First-principles data

* BaBi4O6Br2 [I4/mmm], holes: r²SCAN+SOC (remark: The undoped crystal's own electrons and holes change the coefficient by 10 μV/K or more up to 10²¹ per cm³ at 300 K, up to 10²¹ at 600 K and up to 10²¹ at 900 K, and the second set's often at heavier doping and lower temperature too. Those values, of which some even have their sign reversed, hang on the overlap, and on giving electrons and holes the same relaxation time. r2SCAN can close a real gap. HSE06 gives these bands a gap of 0.05 eV) S (300 K, doping 1e+18 cm⁻³) -2 μV K⁻¹, S (300 K, doping 1e+19 cm⁻³) -2 μV K⁻¹, S (300 K, doping 1e+20 cm⁻³) -1 μV K⁻¹, S (300 K, doping 1e+21 cm⁻³) 7 μV K⁻¹
* GaIrRuZr [F4̄3m]: r2SCAN meta-GGA DOS-weighted average phonon frequency ωav 170 cm^-1, Debye temperature θD from the average phonon frequency 326 K, width of the largest phonon bandgap 20 cm^-1, ZPE 31.6 meV atom⁻¹, isochoric specific heat capacity (298 K) 0.207 J/(g K)
* γ-elemental boron: r2SCAN meta-GGA dω/dP of the highest-frequency phonon 5.3 cm-1/GPa, −∂ln ν/∂ln V for the topmost phonon mode 1.00, minimum Grüneisen coefficient of vibrational modes with wavenumbers of at least 50 cm-1 0.07, modulus of volume elasticity 225 GPa [expt.: bulk modulus = 237 GPa (gamma-orthorhombic (B28), powder, in situ X-ray diffraction in diamond anvil cell)]
* luzonite-type GaIn₃As₄ [P4̄3m], inner-shell 3d5/2 electrons of As atoms: HSE06 hybrid DFT binding energy relative to the valence band maximum 39.82 eV
* Li6Gd(BO3)3 [P21/c]: r2SCAN meta-GGA root-mean-square displacement of lithium atoms along a at 298 K 0.113 Å, u_rms(Li) along b at 298 K 0.119 Å, square root of the c-axis mean-square displacement (MSD) of Li at 298 K 0.129 Å, root-mean-square displacement of gadolinium atoms along a at 298 K 0.070 Å, u_rms(Gd) along b at 298 K 0.070 Å, square root of the c-axis mean-square displacement (MSD) of Gd at 298 K 0.070 Å
* wurtz-stannite MnCu₂SiS₄, at a temperature of 300 K: r2SCAN meta-GGA a-axis lattice thermal conductivity 4.6 W/mK, κL along b 4.0 W/mK, lattice part of the thermal conductivity along c 5.0 W/mK
* AlCuY [P6̄2m]: r2SCAN meta-GGA λe-ph 0.42, Σλ_ν/λ for the three lowest phonon branches (ν = 1–3) 23 %, superconducting critical temperature Tc 0.42 K, anisotropic superconducting transition temperature 0.54 K, McMillan Tc 0.49 K, critical temperature Tc estimated with the Allen–Dynes equation 0.50 K
* lithium diarsenate (Li₄As₂O₇) [P1̄]: HSE06 hybrid DFT electronic dielectric constant 2.54, n 1.60, double refraction 0.054, sub-bandgap reflectance 0.053, electronic polarizability 12.2 Å³ per formula unit